Simulation summary

[HSE06+D3] SO2 (Aea2, #41), at 1 GPa: lattice constant a = 5.918 Å, lattice constant b = 5.782 Å, lattice constant c = 5.996 Å, density = 2.074 g/cm³, mean distance to the nearest neighbour = 1.423 Å, shortest distance from S to its first shell of neighbours = 1.423 Å; vs experiment: SO2 (Aea2): a = 6.07, b = 5.94, c = 6.14 Å (143 K, diffraction, on the paper's own axes); SO2 (phase not stated) at ambient pressure: density = 1.928 g/cm³ (82 K)
[DFT-r2SCAN] ordered In0.25Ga0.75P0.25Sb0.75 (Amm2, #38), +1.5% biaxial strain in the (100) plane: lattice constant a = 4.268 Å, lattice constant b = 8.699 Å, lattice constant c = 12.34 Å, density = 5.223 g/cm³, mean distance to the nearest neighbour = 2.557 Å, shortest distance from Sb to its first shell of neighbours = 2.630 Å